Formula, Space group, Case, Functional, Result, experiment
SbAsOSe2, P21/c, -, r2SCAN+D4, density 5.50 g/cm³; energy above competing phases 56 meV/atom, -
CsCuCdS2, I-4m2, -, r2SCAN+rVV10, density 5.14 g/cm³; energy above competing phases 47 meV/atom; cohesive energy 3.32 eV/atom, -
ThSbTe, P4/nmm, -, rev-vdW-DF2, volume 29.8 Å³/atom, -
Ag2In2SiSe6, Cc, -, HSE, calculated least direct gap 1.42 eV, "optical gap = 1.72 eV (single crystal, 200 K)"
LaRh3Ga2, P6/mmm, -, r2SCAN+rVV10, "spin polarisation of the current, negative for the minority spin 0.0 %; root-mean-square Fermi velocity 6.01 10⁵ m/s; lowest plasma frequency of any direction 3.38 eV; resistivity times mean free path 11.4 10⁻¹⁶ Ω m²; resistivity times mean free path, along the best axis 5.6 10⁻¹⁶ Ω m²; resistivity times mean free path, along the worst axis 24.3 10⁻¹⁶ Ω m²", -
Ca3MgPt2, P21/m, -, r2SCAN+rVV10, magnetic moment 0.00 μB/atom, -
Na2Be2AsP, P-6m2, -, "r2SCAN, harmonic", "lowest optical phonon at Γ (negative if imaginary) by r2SCAN 85 cm⁻¹; highest phonon at Γ without the LO shift by r2SCAN 626 cm⁻¹; lowest phonon among the waves that double the cell (negative if imaginary) by r2SCAN 46 cm⁻¹; most imaginary phonon (negative, or 0 if there is none) by r2SCAN 0 cm⁻¹; top of the phonon spectrum by r2SCAN 661 cm⁻¹; mean phonon frequency by r2SCAN 286 cm⁻¹", -
Zn(OH)F, Pnma, -, the Wannier-Mott model (on r2SCAN's masses and permittivity), radius of the exciton by the Wannier-Mott model 4.3 Å; binding energy of the exciton by the Wannier-Mott model 0.609 eV, -
Mg3Nb6O11, P-3m1, -, r²SCAN, magnetic moment 0.00 μB/atom, -
Li5ReO6, C2/m, -, r²SCAN, volume 8.5 Å³/atom, volume = 8.70 Å³/atom (diffraction)
K3Ba2Bi3, I-42m, -, HSE, calculated least direct gap 0.59 eV, -
SrMgF4, Cmcm, -, r²SCAN, volume 13.5 Å³/atom, "SrMgF4 (P21): volume = 13.31 Å³/atom (298 K, diffraction)"
LiNiSb, P-3m1, -, GGA-PBEsol, calculated band gap 0.00 eV, -
LiBiF4, I41/a, -, r2SCAN+rVV10, calculated least direct gap 5.60 eV, -
MgNiF6, R-3, -, r2SCAN+U, bulk modulus 46 GPa, -
K2C6Te, P-3m1, -, r2SCAN+rVV10, volume 17.8 Å³/atom, -
Sc2OsZn, Fm-3m, -, GGA-PBEsol, resistivity at 300 K 15.3 μΩ cm, -
Mg2Ru2Al, I4/mmm, -, r²SCAN, calculated band gap 0.00 eV, -
NaTaTe2, P21/m, -, r2SCAN+rVV10, volume 24.9 Å³/atom, -
GdNi3B2, P6/mmm, -, r²SCAN, volume 11.1 Å³/atom, -
LuNiC2, Amm2, -, r²SCAN, formation energy -0.41 eV/atom, -
LiN3, I-4m2, -, r²SCAN, volume 13.3 Å³/atom, -
beta-Be(OH)2, -, gap: G0W0, "the Bethe-Salpeter equation (on r2SCAN's bands, from G0W0's gap)", calculated photon energy of the first bright exciton (counted from G0W0's gap) 8.44 eV, -
alpha-CsPbBr3, -, -, r2SCAN+rVV10, "lowest optical vibration 17 cm⁻¹; highest vibration at Γ, with the longitudinal shift 168 cm⁻¹", -
Na2HgSnTe4, I-4, -, r2SCAN+rVV10, volume 37.3 Å³/atom, -
Na4Te3, R-3m, -, "an independent-particle absorption spectrum (r2SCAN+rVV10, shifted to HSE06's gap)", birefringence at 589 nm 2.698; calculated height of the onset of absorption above the band gap 0.53 eV, -
KH2AsO4, Fdd2, -, r²SCAN, formation energy -1.47 eV/atom, KH2AsO4 (I-42d): formation enthalpy = -271.5 kcal/mol (298 K)
IrSbAs, P21/c, start: r²SCAN, GW (G₀W₀@r2SCAN), calculated band gap 1.31 eV, "IrSbAs (phase not stated): band gap = 0.4 eV (ceramic, thermal gap, approximate, from data up to 800 K, resistivity vs temperature)"
Ba2CaBr6, P-62m, -, r2SCAN+rVV10, density 4.77 g/cm³; energy above competing phases 18 meV/atom; cohesive energy 4.18 eV/atom, -
CdSiP2, Pna21, -, r²SCAN, calculated least direct gap 1.98 eV, "CdSiP2 (chalcopyrite, I-42d): smallest direct gap = 2.65 eV (293 K, thermoreflectance)"
Sm2Bi2Si3O12, I213, -, r²SCAN, static dielectric constant 14.8, -
KNa2B3O6, P21/c, -, "r2SCAN, of the electrons alone, at long wavelengths", refractive index 1.537; birefringence 0.106, -